K$_2$Mo$_2$O$_7$ (P-1) | revPBE (remark: it relaxed far from the starting structure) | volume 19.0 Å³ per atom; vs measured: volume = 15.79 Å³/atom (diffraction)